Computed values

1. RuIn3 (P42/mnm): PBE longitudinal sound velocity 4.29 km s⁻¹, transverse sound velocity 2.45 km s⁻¹, Debye characteristic temperature 283 K [experiment: Debye temperature 258 K (single crystal, calorimetric, specific heat)]
2. ordered Mg₀.₇₅Cd₀.₂₅ (P6₃/mmc): PBE longitudinal sound velocity 4.37 km s⁻¹, transverse sound velocity 2.39 km s⁻¹, Debye characteristic temperature 283 K [experiment: Debye temperature 290 K (calorimetric, low-temperature limit)]
3. cassiterite (SnO₂): AM05 longitudinal sound velocity 6.69 km s⁻¹, transverse sound velocity 3.61 km s⁻¹, Debye characteristic temperature 508 K [experiment: longitudinal speed of sound 6.91 km/s (polycrystal, ultrasonic), transverse speed of sound 3.75 km/s (polycrystal, ultrasonic), Debye temperature 563 K (rutile)]
4. gamma-CuI: revPBE+D3 longitudinal sound velocity 3.31 km s⁻¹, transverse sound velocity 1.49 km s⁻¹, Debye characteristic temperature 166 K [experiment: longitudinal speed of sound 2.797 km/s (zincblende, single crystal, 300 K, Hill average of single-crystal constants, ultrasonic pulse), Debye temperature 168 K (polycrystal, calorimetric, adiabatic calorimetry from 5 K)]
5. PtHg (P4/mmm): r²SCAN+D3 longitudinal sound velocity 3.47 km s⁻¹, transverse sound velocity 1.46 km s⁻¹, Debye characteristic temperature 189 K [experiment: PtHg (phase not stated): Debye temperature 206 K (from two-phase Hg63Pt37 sample, Mössbauer recoil-free fraction)]
6. Th3P4-type La₃Se₄: PBEsol longitudinal sound velocity 4.17 km s⁻¹, transverse sound velocity 2.20 km s⁻¹, Debye characteristic temperature 248 K [experiment: Debye temperature 195 K (calorimetric)]
7. MgO (Fm-3m): r2SCAN longitudinal sound velocity 9.82 km s⁻¹, transverse sound velocity 6.13 km s⁻¹, Debye characteristic temperature 953 K [experiment: longitudinal speed of sound 9.771 km/s (polycrystal, 99.95% dense, 295 K, ultrasonic interferometry), transverse speed of sound 5.9974 km/s, Debye temperature 940 K (from elastic constants, low-temperature limit)]
8. α-Ti₃SiC₂: LDA longitudinal sound velocity 9.37 km s⁻¹, transverse sound velocity 5.73 km s⁻¹, Debye characteristic temperature 835 K [experiment: longitudinal speed of sound 9.142 km/s (polycrystal, ultrasonic pulse-echo), transverse speed of sound 5.61 km/s (polycrystal), Debye temperature 663 K (312 MAX phase, calorimetric)]
9. zinc-blende ZnTe: r²SCAN+D4 longitudinal sound velocity 3.88 km s⁻¹, transverse sound velocity 2.12 km s⁻¹, Debye characteristic temperature 229 K [experiment: longitudinal speed of sound 3.8 km/s (298 K), Debye temperature 215 K (zinc blende, effective value from Lamb-Mössbauer factor, 67Zn Mössbauer recoil-free fraction)]
10. LaAu₂Ge₂ (I4/mmm): rev-vdW-DF2 longitudinal sound velocity 3.53 km s⁻¹, transverse sound velocity 1.71 km s⁻¹, Debye characteristic temperature 206 K
11. fcc Ca: revPBE longitudinal sound velocity 4.24 km s⁻¹, transverse sound velocity 2.34 km s⁻¹, Debye characteristic temperature 213 K [experiment: longitudinal speed of sound 4.39 km/s, transverse speed of sound 2.49 km/s, Debye temperature 230 K (fcc)]
12. AuBe5-type ZrNi₅ (F-43m): BEEF-vdW longitudinal sound velocity 5.79 km s⁻¹, transverse sound velocity 3.14 km s⁻¹, Debye characteristic temperature 446 K [experiment: Debye temperature 485 K (AuBe5 type)]
13. ferroelectric LiTaO3 (R3c): BLYP longitudinal sound velocity 5.58 km s⁻¹, transverse sound velocity 3.33 km s⁻¹, Debye characteristic temperature 492 K [experiment: longitudinal speed of sound 6.19 km/s, transverse speed of sound 3.514 km/s (trigonal, 298 K, Hill average of single-crystal elastic constants), Debye temperature 452 K (single crystal, diffraction)]
14. SmPd₂Al₃ (P6/mmm): LAK longitudinal sound velocity 5.42 km s⁻¹, transverse sound velocity 3.07 km s⁻¹, Debye characteristic temperature 384 K
15. zinc-blende InAs (F-43m): r²SCAN+D3 longitudinal sound velocity 4.19 km s⁻¹, transverse sound velocity 2.28 km s⁻¹, Debye characteristic temperature 246 K [experiment: longitudinal speed of sound 4.2 km/s, transverse speed of sound 2.35 km/s, Debye temperature 247 K (zinc blende)]
16. Er₃Al₅O₁₂ garnet: MS2 longitudinal sound velocity 7.23 km s⁻¹, transverse sound velocity 4.15 km s⁻¹, Debye characteristic temperature 625 K [experiment: Debye temperature 630 K]